crystal  space group  case  functional  remark  result  experimental value
BaLi₂AgZn  I4mm  -  DFT-PBEsol  without LO-TO splitting  highest Γ-point phonon frequency 298 cm^-1  -
Sr₆AgN  C2/m  -  DFT-PBEsol  -  formation energy from the elements -0.2 eV atom⁻¹  -
VTaGe₄  C2/m  -  PET-MAD-S 1.6 (machine-learned potential)  without LO-TO splitting  highest Γ-point phonon frequency 271 cm^-1  -
MgNi₂P₂  I4/mmm  -  DFT-PBEsol  -  electron-phonon resistivity at 300 K 15 micro-ohm cm  -
L10 AuCu  -  uniaxially strained by +2% along [110]  PET-OMat-S (machine-learned potential)  -  average volume per atom 15 Å^3/atom  unstrained AuCu (P4/mmm): volume = 14.39 Å³/atom (diffraction)
Sr₄Mg₂SbAs₃  Cm  -  DFT-PBEsol  doubtful  mean electronic dielectric constant ε_∞ 9.284; direction-averaged n(0) 3.047  -
Ac₄Se₃SBr₄  I-42m  -  DFT-r2SCAN  -  average volume per atom 34 Å^3/atom  -
SrNiF₆  R-3  keeping the CaNiF₆ lattice  evGW0@r2SCAN  -  calculated bandgap energy 6.2 eV  -
Cs₂SnTeO₆  R3  -  DFT-PBEsol  doubtful  directionally averaged hole effective mass (harmonic mean) 5.892 m₀  -
zinc blende BN  -  uniaxially strained by +1% along [001]  PET-MAD-S 1.6 (machine-learned potential)  -  energy difference ΔE with respect to the unstrained lattice 1.225 meV atom⁻¹; uniaxial stress σ (positive in tension) 6.673 GPa  -
KSrHgP  F-43m  -  PET-MAD-S 1.6 (machine-learned potential)  -  lowest optical-branch frequency at the BZ center (negative for an imaginary mode) 67.16 cm^-1  -
CoSc₃N  Pm-3m  -  DFT (LDA)  -  N(E) within ~0.2 eV of E_F 1.249 states/eV per atom; max. atomic spin moment m_s 0.000 Bohr magnetons  -
SrLi₂  P6/mmm  -  DFT-PBEsol  -  average volume per atom 33 Å^3/atom  -
VS  Pnma  -0.5% biaxial strain in the (001) plane  CHGNet 0.3.0 (machine-learned potential)  -  average volume per atom 13 Å^3/atom  unstrained VS (Pnma): volume = 14.11 Å³/atom (diffraction)
GaAl₃N₃P  Cm  +3% (010) biaxial strain  HISS  -  average volume per atom 13 Å^3/atom  -
reidite-type HfSiO₄  -  -1.2% (110) biaxial strain  MACE-MPA-0 (machine-learned potential)  -  energy difference ΔE with respect to the unstrained lattice 3.517 meV atom⁻¹; direction-averaged in-plane stress σ_ip (positive for tension) -4.794 GPa  -
Ba₆SSe₃Te₂  C2/m  -  AM05  doubtful: it includes the strain energy of another functional's geometry  formation energy from the elements -1.9 eV atom⁻¹  -
RbOsF6  R-3m  -  SCAN  -  max. atomic spin moment m_s 2.172 Bohr magnetons  -
Zr₆Cr₃CuIr₂  Cmmm  -  DFT-PBEsol  -  K_0 160 GPa  -
In₃GaP₄  Pmm2  -  DFT-r2SCAN  -  average volume per atom 24 Å^3/atom  -
In₄GeS₃  I4/mmm  -  PET-OMat-S (machine-learned potential)  -  K_0 62 GPa  -
Zr₆WPt  I4/mmm  at p = 4.5 GPa  DFT-PBEsol  -  average volume per atom 19 Å^3/atom  -
BeCd₂Zn₅Te₈  R3m  -  r2SCAN0+SOC  -  calculated bandgap energy 2.5 eV  -
SrFeRhP2  I-4m2  -  DFT-HSE06  -  calculated bandgap energy 0.0 eV  -